{"formula": "MgSb₅", "sg": "P3̄m1", "xc": "r2SCAN+rVV10", "ρ_calc [g/cc]": 5.89, "decomposition energy (negative if stable) [meV/atom]": 25, "atomisation energy per atom [eV/atom]": 2.74, "D(EF) [per eV per atom]": 0.10}
{"formula": "MnNiAl", "sg": "Imma", "xc": "r2SCAN", "magnetic moment per atom [Bohr magnetons per atom]": 0.00}
{"formula": "YIrO₄", "sg": "Pc", "xc": "r2SCAN", "ρ_calc [g/cc]": 7.69, "atomisation energy per atom [eV/atom]": 5.80}
{"formula": "BaCrO₃", "sg": "P4/mbm", "xc": "r2SCAN", "enthalpy of formation [eV/atom]": -2.58}
{"formula": "YMgAsSe", "sg": "Pmmn", "xc": "r2SCAN+rVV10", "magnetic moment per atom [Bohr magnetons per atom]": 0.00}
{"formula": "SrScO₂", "sg": "P2₁/m", "xc": "PET-MAD, harmonic, on a structure that the potential relaxed and DFT didn't", "lowest Γ-point optical phonon frequency from a machine-learned potential (negative if imaginary) [cm-1]": 15, "ω_max(Γ) (MLIP, no LO-TO splitting) [cm-1]": 646, "lowest phonon frequency at cell-doubling wavevectors from a machine-learning potential (negative if imaginary) [cm-1]": 6, "largest imaginary phonon frequency from a machine-learning potential (given as negative, 0 if none) [cm-1]": 0, "phonon ω_max (MLIP) [cm-1]": 662, "first moment of the normalised phonon DOS from a machine-learned potential [cm-1]": 297}
{"formula": "chalcopyrite BeSiN2", "sg": "I-42d", "xc": "diffusion Monte Carlo on cohesion (with LDA's fixed nodes, against r2SCAN)", "DMC correction to E_coh [eV/atom]": -0.06}
{"formula": "NaFeAlH₆", "sg": "P312", "case": "(0001) facet, NM calculation", "xc": "r2SCAN", "remark": "may be polar", "E_surf [J/m2]": 0.87}
{"formula": "orthorhombic FeGaO₃", "xc": "r2SCAN+U", "highest magnetic moment on any atom [μ_B]": 3.88, "magnetization [T]": 0.00, "energetic preference for ferromagnetism over the lowest-lying alternative ordering [meV per magnetic atom]": -163, "measured": "ordered moment 4.5 μB (Pc2_1n, for Fe, Fe2 site), saturation moment per atom 0.09 μB (orthorhombic Pc2_1n, ceramic, 5 K, vibrating sample magnetometry)"}
{"formula": "Ga₅RuO₄", "sg": "P4̄2m", "xc": "r2SCAN", "enthalpy of formation [eV/atom]": -1.21}
{"formula": "CaV6Re4O24", "sg": "R-3", "xc": "HSE06", "computed VBM–CBM gap [eV]": 1.92}
{"formula": "LaFeO₃", "sg": "Cmcm", "xc": "HSE06", "computed VBM–CBM gap [eV]": 3.14}
{"formula": "Mn₃Pt", "sg": "P6₃/mmc", "xc": "r2SCAN", "modulus of rigidity (G) [GPa]": 66, "Young's modulus (Y) [GPa]": 167}
{"formula": "NiCoMoS₄", "sg": "Pmm2", "xc": "r2SCAN+rVV10", "highest magnetic moment on any atom [μ_B]": 2.04, "magnetization [T]": 0.10, "Fermi-level spin polarization magnitude [%]": 52, "energetic preference for ferromagnetism over the lowest-lying alternative ordering [meV per magnetic atom]": 6}
{"formula": "NdRu₂O₅", "sg": "Pnma", "xc": "r2SCAN", "enthalpy of formation [eV/atom]": -1.90}
{"formula": "CdGa₂SnP₄", "sg": "I4̄", "xc": "r2SCAN", "modulus of rigidity (G) [GPa]": 43, "Young's modulus (Y) [GPa]": 108}